{"compound": "CeRu2Si2", "space_group": "I4/mmm", "method": "revTPSS", "spin moment of Ce [μB]": 0.43}
{"compound": "Bi2MnTe4", "space_group": "R-3m, no. 166", "experiment": "ordered moment = 4.04 μB (for Mn, 10 K, neutron powder diffraction)", "method": "PBE+D3", "remark": "D3 may have made this false", "spin moment of Mn [μB]": 4.17}
{"compound": "Nb2CAs MAX phase", "method": "LDA", "remark": "the same as without the splitting, since it is a metal in LDA", "highest phonon at Γ with LO-TO splitting [cm⁻¹]": 637}
{"compound": "hemimorphite (Zn4Si2O7(OH)2·H2O)", "experiment": "formation enthalpy = -3865 kJ/mol for Zn4Si2H4O10 (298.15 K, melt solution calorimetry)", "method": "B3LYP", "formation energy [eV per atom]": -1.91}
{"compound": "dwornikite (NiSO4·H2O)", "experiment": "a = 6.829, b = 7.605, c = 7.463 Å (monoclinic kieserite type (alpha), single crystal, 293 K, C2/c setting, single-crystal XRD, on the paper's own axes)", "method": "B3LYP", "lattice constant a [Å]": 6.823, "lattice constant b [Å]": 7.771, "lattice constant c [Å]": 7.532, "cell angle β [degrees]": 115.90}
{"compound": "HfAu2", "space_group": "I4/mmm, no. 139", "method": "PBE0", "formation energy [eV per atom]": -0.58}
{"compound": "SbSeI", "space_group": "Pnma", "experiment": "volume = 31.15 Å³/atom (diffraction)", "method": "PBE+D3", "volume [Å³ per atom]": 30.8}
{"compound": "K2O2", "space_group": "Cmce", "experiment": "formation enthalpy = -494.1 kJ/mol, or -1.28 eV/atom (298.15 K)", "method": "vdW-DF-cx", "formation energy [eV per atom]": -1.17}
{"compound": "K2Hg(CN)4", "space_group": "Fd-3m", "experiment": "a = 12.784 Å (spinel-type, 298 K, neutron powder diffraction)", "method": "rev-vdW-DF2", "lattice constant a [Å]": 12.805}
{"compound": "CsGdHgSe3", "space_group": "Cmcm, no. 63", "method": "PBE0", "spin moment of Gd [μB]": 7.01}
{"compound": "rock-salt NaCl", "space_group": "Fm-3m", "experiment": "refractive index = 1.544 (halite, cubic, at 589 nm)", "method": "RPBE", "remark": "of the electrons alone, at long wavelengths", "refractive index": 1.54, "birefringence": 0.000}
{"compound": "LiNbO3-type LiTaO3", "experiment": "volume = 10.56 Å³/atom (diffraction)", "method": "HSEsol", "volume [Å³ per atom]": 10.3}
{"compound": "orthorhombic ZnSb", "space_group": "Pbca, no. 61", "experiment": "a = 6.205, b = 7.746, c = 8.103 Å (orthorhombic ZnSb, 300 K, powder XRD, on the paper's own axes)", "method": "optB88-vdW", "lattice constant a [Å]": 6.313, "lattice constant b [Å]": 7.793, "lattice constant c [Å]": 8.181}
{"compound": "MnSn2", "space_group": "I4/mcm, no. 140", "experiment": "ordered moment = 2.3 μB (tetragonal, for Mn, neutron diffraction)", "method": "revPBE+D3", "spin moment of Mn [μB]": 2.35}
{"compound": "fcc Ca", "space_group": "Fm-3m, no. 225", "experiment": "C44 = 14 GPa (single crystal)", "method": "optB86b-vdW", "elastic constant C33 [GPa]": 22.5, "elastic constant C44 [GPa]": 12.2, "elastic constant C66 [GPa]": 12.2}
{"compound": "GdRh2", "space_group": "Fd-3m, no. 227", "experiment": "a = 7.514 Å (C15 Cu2Mg type)", "method": "revPBE+D3", "lattice constant a [Å]": 7.445}